Calculated properties

[r2SCAN] monoclinic Ga2S3 in #9, (110) face (remark: may be polar): surface energy = 0.52 J/m2
[PBE0] tetragonal La2MoO6 in #121: net moment = 0.00 μB/atom
[G0W0@r²SCAN] triclinic C12H7O3F in #2: calculated excess of the least direct gap over the band gap by G0W0, before the exciton = 0.00 eV
[r2SCAN] trigonal Ti2SnO6 in #162, (21-31) face: surface energy = 1.13 J/m2
[r2SCAN] orthorhombic AlSiCN in #26: shear modulus = 154 GPa, Young's modulus = 372 GPa
[r²SCANh] wurtz-stannite Cu2MgSiSe4: net moment = 0.00 μB/atom
[r²SCAN+U+rVV10] cubic Ho2V2O7 in #227: density = 7.36 g/cm³, energy above competing phases = 30 meV/atom
[r2SCAN] tetragonal ZrNbGa in #139: shear modulus = 48 GPa, Young's modulus = 130 GPa
[r²SCAN+U] Pb8Ti8O23 in Pm, (001) surface (remark: may be polar): surface energy = 0.90 J/m2
[r2SCAN] hexagonal RbCoF3 in #194: volume = 14.5 Å³/atom
[r²SCAN+rVV10] laitakarite (Bi4Se3) in R-3m: density = 8.28 g/cm³, energy above competing phases = 5 meV/atom, cohesive energy = 2.90 eV/atom, states at Fermi level = 0.05 per eV per atom
[r²SCAN+rVV10] orthorhombic TlPbSe2 in #59: net moment = 0.00 μB/atom
[HSE06] rhombohedral LaFeO3: net moment = 0.00 μB/atom; vs measured: LaFeO3 (orthorhombic perovskite, Pnma): saturation moment per atom = 0.0088 μB (single crystal, in a saturating field, weak ferromagnetic moment of canted antiferromagnet)
[r²SCAN+rVV10] Zn3Te2S in P3m1, (01-13) surface: surface energy = 0.48 J/m2
[r2SCAN] wakefieldite (YVO4): volume = 13.3 Å³/atom; vs measured: volume = 13.28 Å³/atom (diffraction)
[r2SCAN] hexagonal Hf2Co12P7 in #174: volume = 11.3 Å³/atom